When trigonal RbFeMo2O8 (rubidium iron molybdate) (No. 164) is calculated with DFT-LDA, the lattice constant a is 5.506 Å, the lattice constant c is 7.068 Å, the density is 4.128 g/cm³, the mean distance to the nearest neighbour is 1.857 Å, the shortest distance from O to its first shell of neighbours is 1.728 Å and the longest distance from O to its first shell of neighbours is 1.838 Å. Experimentally, it has a = 5.69, c = 7.48 Å. When tetragonal HfWO4 (No. 123) (+0.75% uniaxial strain along [001]) is calculated with WC, the calculated band gap is 0.00 eV. We ran r2SCAN meta-GGA on monoclinic ZrTa7C8 (No. 10) (at 2.5 GPa) and found that its longest distance from Ta to its first shell of neighbours is 2.248 Å and its change in volume is -0.761 %. We ran DFT (PBE) on rhombohedral Hg2BiCl (No. 160) (at 1.5 GPa) and found that its calculated band gap is 0.00 eV. When rhombohedral MnO (manganese monoxide) (No. 166) (-1% biaxial strain in the (0001) plane) is calculated with PET-OMat-S (machine-learned potential) (remark: doubtful), the energy relative to the unstrained cell is 1.834 meV/atom and the mean in-plane stress, positive in tension is -2.601 GPa. We ran PBEsol0 on CrVO4-type PVO4 (Cmcm) (-2.4% uniaxial strain along [100]) (remark: not the ground state) and found that its largest spin moment on one atom is 1.534 μB. Measurements on unstrained PVO4 (Cmcm) find an ordered moment of 0.8 μB (for V, 2 K, neutron powder diffraction). When InAlAsSb (R3m) is calculated with DFT-LDA, the elastic constant C44 is 25.70 GPa, the Poisson's ratio (Hill average) is 0.279, the Vickers hardness (empirical estimate) is 4.509 GPa, the longitudinal speed of sound in a polycrystal is 4.398 km/s, the transverse speed of sound in a polycrystal is 2.435 km/s and the elastic Debye temperature is 266.3 K. We ran DFT (PBEsol) on rhombohedral Ga2AsBi (No. 160) and found that its density of states within about 0.2 eV of the Fermi level is 0.107 states/eV per atom and its energy relative to the P3m1 structure is -14.07 meV/atom. We ran r2SCAN meta-GGA on pyrite-type platinum diarsenide and found that its calculated smallest direct gap is 1.111 eV. We ran SevenNet-l3i5 (machine-learned potential) on monoclinic InGa2AlO6 (No. 8) (+0.75% biaxial strain in the (010) plane) and found that its energy relative to the unstrained cell is 1.180 meV/atom and its mean in-plane stress, positive in tension is 2.166 GPa. When orthorhombic Zr3CN2 (No. 71) (+2% uniaxial strain along [001]) is calculated with DFT (PBE), the volume is 12.7 Å³ per atom. We ran DFT (PBE) on rhombohedral Hf2Ti3CN4 (No. 160) and found that its volume is 10.6 Å³ per atom. When hexagonal Ni6MoSi6 (No. 191) (+2.4% biaxial strain in the (0001) plane) is calculated with DFT (PBE), the volume is 12.4 Å³ per atom. We ran r2SCAN meta-GGA on monoclinic ordered Si0.5Ge2.5N4 (No. 6) (-0.8% biaxial strain in the (001) plane) and found that its energy relative to the unstrained cell is 2.099 meV/atom and its mean in-plane stress, positive in tension is -3.214 GPa. When orthorhombic PdNi3Si4 (No. 26) is calculated with SevenNet-l3i5 (machine-learned potential), the bulk modulus is 162 GPa. When orthorhombic Ru2WVO8 (No. 65) (on the lattice of Hf2WVO8) is calculated with optB88-vdW, the net magnetic moment is 0.00 μB per atom.